CuInGe2P4 in P212121
functional: r2SCAN+rVV10
D_calc: 4.54 g cm⁻³
E_hull (compound itself excluded from the hull): 20 meV/atom
cohesive energy (E_coh): 3.81 eV atom⁻¹

Y2MgO4 in P-3m1
functional: DFT-r2SCAN
cell volume per atom: 13 Å³ per atom

RbFeO2 in P212121
functional: derived from the RPA on the spins' coupling (on r2SCAN+U's orbitals)
RPA stabilization energy of the lowest antiferro- or ferrimagnetic order over FM: 328 meV per magnetic atom

BaNi3Se4 in I-42m
functional: DFT-r2SCAN
largest local moment: 0.82 μB
saturation magnetic polarisation Js: 0.06 T
absolute value of the spin polarization at EF: 16 %
E(lowest non-FM order) − E(FM): 8 meV per magnetic atom

BeAlO(PO4) in Pnma
functional: DFT-r2SCAN
formation enthalpy: -2.9 eV atom⁻¹

AlF3 in R3
functional: DFT-r2SCAN
cell volume per atom: 15 Å³ per atom
expt.: AlF3 (R-3c): volume 10.92 Å³/atom (diffraction)

Mg8VO9 in P-3m1
functional: r2SCAN+U
total magnetic moment per atom: 0.0 μ_B/atom

Mn3CuGa2 in P-3m1, (10-11) surface
functional: DFT-r2SCAN
E_surf: 1.4 J/m2

SrThN2 in R-3m
functional: DFT-r2SCAN
cell volume per atom: 18 Å³ per atom

TiV4W3 in P-4m2
functional: DFT (LDA)
D_calc: 11.95 g cm⁻³
E_hull (compound itself excluded from the hull): 44 meV/atom
DOS at EF: 1.30 per eV per atom

SrScCoRuAg in I4/mmm
functional: DFT-r2SCAN
largest local moment: 1.81 μB
absolute value of the spin polarization at EF: 0.00 %

Ca2SnPF3 in R-3m
functional: DFT-r2SCAN
D_calc: 3.88 g cm⁻³
E_hull (compound itself excluded from the hull): 24 meV/atom
cohesive energy (E_coh): 4.84 eV atom⁻¹

LiSi3BO8 in P1
functional: G0W0 with the Bethe-Salpeter equation (from r2SCAN)
lowest direct exciton energy (G0W0+BSE): 8.46 eV
computed exciton binding energy included in the optical gap: 0.62 eV

VOF in P2/m
functional: r2SCAN+U
E(lowest non-FM order) − E(FM): -56.3 meV per magnetic atom

MnO in Pca21, transition: Néel
functional: HSE06 fit to orders
mean-field Néel temperature T_N from HSE06 energy mapping: 405 K
Curie–Weiss temperature ΘCW from a spin-model fit to HSE06 energies of magnetic orders: -968 K
magnon bandwidth from HSE06 energy mapping: 62 meV
spin-wave velocity (HSE06, total-energy mapping): 15.9 km s⁻¹
expt.: MnO (fcc, Fm-3m): Curie-Weiss temperature -610 K

BiCuSe2 in P3m1
functional: DFT-HSE06
computed minimum direct band gap: 0.80 eV

SrZnSn5 in P3m1
functional: DFT-r2SCAN
total magnetic moment per atom: 0.0 μ_B/atom

ZnGa2SiS6 in P-4
functional: r2SCAN+rVV10
total magnetic moment per atom: 0.0 μ_B/atom

Rh3SbTe5 in Cm
functional: r2SCAN+rVV10
D_calc: 8.35 g cm⁻³
E_hull (compound itself excluded from the hull): 19 meV/atom
cohesive energy (E_coh): 4.13 eV atom⁻¹
DOS at EF: 0.31 per eV per atom

CrAl4C4 in P63/mmc
functional: DFT-r2SCAN
remark: the magnetic order is undecided
total magnetic moment per atom: 0.2 μ_B/atom

MgCoS2 in R3m
functional: r2SCAN+rVV10
formation enthalpy: -1.0 eV atom⁻¹

YNiO(BO3) in Pnma
functional: r2SCAN+U
D_calc: 4.65 g cm⁻³
E_hull (compound itself excluded from the hull): 114 meV/atom

Rh2MnAl in P4/mmm
functional: DFT-r2SCAN
total magnetic moment per atom: 0.0 μ_B/atom

Ti3Nb2Mn5 in Amm2
functional: DFT-r2SCAN
remark: the magnetic order is undecided
total magnetic moment per atom: 0.3 μ_B/atom

Cu8In6RhSnO16 in P-1
functional: DFT-r2SCAN
cell volume per atom: 14 Å³ per atom

Cr7Ge in P4/nmm, no spin
functional: DFT-r2SCAN
D_calc: 7.82 g cm⁻³
cohesive energy (E_coh): 3.30 eV atom⁻¹
DOS at EF: 0.715 per eV per atom

Sr2YF7 in R-3
functional: DFT-r2SCAN
cell volume per atom: 15 Å³ per atom

PdCu2Sb2 in P63/mmc
functional: r2SCAN+rVV10
formation enthalpy: -0.2 eV atom⁻¹

Ni2GaAlS5 in Cm
functional: r2SCAN+rVV10
D_calc: 4.14 g cm⁻³
E_hull (compound itself excluded from the hull): 11 meV/atom
cohesive energy (E_coh): 4.35 eV atom⁻¹

SrAg2S2 in I41/amd
functional: DFT-r2SCAN
bulk modulus: 43 GPa

NbN2 in I4/mmm
functional: DFT-r2SCAN
cell volume per atom: 12 Å³ per atom

CrTiF8 in P-1
functional: r2SCAN+U+rVV10
formation enthalpy: -3.1 eV atom⁻¹